cubic BaF2 was studied in r2SCAN0, where its average volume per atom equals 19.6 Å³ per atom. Measurements on BaF2 (Fm-3m) find a volume of 19.86 Å³/atom (diffraction).
Ti2Ga (P6_3/mmc, No. 194) was studied in HSEsol, where its net spin moment equals 0.28 μB/atom.